Computed values

ordered Rb₀.₂Li₀.₈Br (I4̄) was studied in r2SCAN+rVV10, where its calculated VBM–CBM gap equals 5.07 eV. CeOsGa (C2/m) was studied in HSE06, where its calculated VBM–CBM gap equals 0.00 eV. MnO (Cmc21) was studied in HSE06, where its calculated VBM–CBM gap equals 1.80 eV. As measured, MnO (Fm-3m) has a band gap of 4.1 eV (powder, O K-edge x-ray emission and absorption). Within HSE06, K₂PdI₅ (P4/mcc) is found to have a calculated VBM–CBM gap of 0.00 eV. Within HSE06, K₂PbCl₆ (Fm3̄m) is found to have a calculated VBM–CBM gap of 2.22 eV. Within r2SCAN, Ga₅Al₇O₁₈ (P1) is found to have a calculated VBM–CBM gap of 5.21 eV. CaFe₂Co₂B₄ (P4̄) (spin-unpolarized) was studied in r2SCAN, where its calculated VBM–CBM gap equals 0.00 eV. Within HSE06, Cs₂LiScI₆ (Fm3̄m) is found to have a calculated VBM–CBM gap of 3.26 eV.